{"compound": "YBi(AsO4)2", "space_group": "I-4m2", "system": "(101) surface, ending in Bi over 2 O, from the bulk band edges", "method": "DFT (r2SCAN)", "E_vac − E_CBM [eV]": 2.10}
{"compound": "NdTlS₂", "space_group": "R-3m", "system": "fluorine-on-sulfur substitution", "method": "r2SCAN+rVV10 with HSE06 band edges", "remark": "4f levels left out", "ε(+/0) − Ev [eV]": 1.90, "Ec − ε(+/0) [eV]": 0.26}
{"compound": "β-MgSO₄", "system": "nitrogen-on-oxygen substitution, 4c site (0.35, 0.25, 0.46)", "method": "hybrid DFT (HSE06)", "ε(+/0) − Ev [eV]": 1.05, "Ec − ε(+/0) [eV]": 6.79, "ε(0/-) − Ev [eV]": 2.97, "Ec − ε(0/-) [eV]": 4.87}
{"compound": "MoPr₂B₂O₉", "space_group": "P-1", "system": "boron monovacancy, 2i site at (0.24, 0.75, 0.84)", "method": "r2SCAN with HSE06 band edges", "remark": "further charges may be stable", "ZPL position for hole capture by a center of charge -3 [eV]": 2.84, "Franck–Condon shift for hole capture at charge -3 [eV]": 0.90, "average phonon energy for hole capture in charge state -3 [meV]": 41, "Huang–Rhys factor (lower bound) for hole capture in the -3 charge state": 21.8, "crossing-point barrier for nonradiative multiphonon hole capture by the center in charge state -3 [eV]": 1.04, "emission peak energy for radiative hole capture in charge state -3 [eV]": 1.94}
{"compound": "ZnGaInO₄", "space_group": "P2/m", "system": "hydrogen interstitial paired with a zinc monovacancy, atomically ordered alloy", "method": "hybrid DFT (HSE06)", "remark": "the host may rearrange around v_Zn–H_i(+2); a lower state of v_Zn–H_i(+2) may be missing; shallow levels aren't counted", "highest stable charge state [e]": 2}
{"compound": "Sn2S3", "space_group": "P21/m", "system": "(001) surface, ending in Sn over S, from the bulk band edges", "method": "r2SCAN+rVV10", "ionization potential [eV]": 4.93, "experimental value": "Sn2S3 (Pnma): ionisation energy 4.66 eV (single crystal, XPS valence band edge and secondary electron cutoff)"}
{"compound": "cubic PbTiO3", "space_group": "Pm-3m", "system": "(310) surface, ending in half a plane of O over PbTiO", "method": "DFT (r2SCAN)", "outward relaxation of surface O atoms relative to the slab center [Å]": -0.08}
{"compound": "Mg₂GeSe₄", "space_group": "Pnma", "system": "aluminum-on-germanium substitution", "method": "r2SCAN with HSE06 band edges", "remark": "further charges may be stable", "unpaired-electron count n_unp at a net charge of 0": 1, "unpaired-electron count n_unp at a net charge of -1": 0.00}
{"compound": "C₁₁H₁₆Cl₃N₅Pd", "space_group": "P-1", "system": "small electron polaron", "method": "r2SCAN+rVV10", "stabilisation energy of the self-trapped state [eV]": 0.56, "level position below the CBM [eV]": 1.28, "structural distortion energy ΔE_dist [eV]": 0.72, "activation energy for hopping [eV]": 0.31}
{"compound": "TiGeSe₄", "space_group": "Cmc2₁", "method": "r2SCAN+rVV10", "E_exf per unit area [meV Å⁻²]": 21.8, "E_exf per atom [meV/atom]": 67, "ionization potential of the 2D sheet [eV]": 5.22, "monolayer electron affinity χ [eV]": 4.39}
{"compound": "Zn₂Cu₂Ca₃As₄", "space_group": "P-3m1", "system": "zinc monovacancy", "method": "r2SCAN with HSE06 band edges", "ε(0/-) − Ev [eV]": 0.01, "Ec − ε(0/-) [eV]": 0.66, "ε(-/2-) − Ev [eV]": 0.04, "Ec − ε(-/2-) [eV]": 0.63}
{"compound": "MoMgSr₂O₆", "space_group": "I4/m", "system": "(100) surface, outermost layer O, subsurface O", "method": "DFT (r2SCAN)", "γ_surf [J m-2]": 1.19}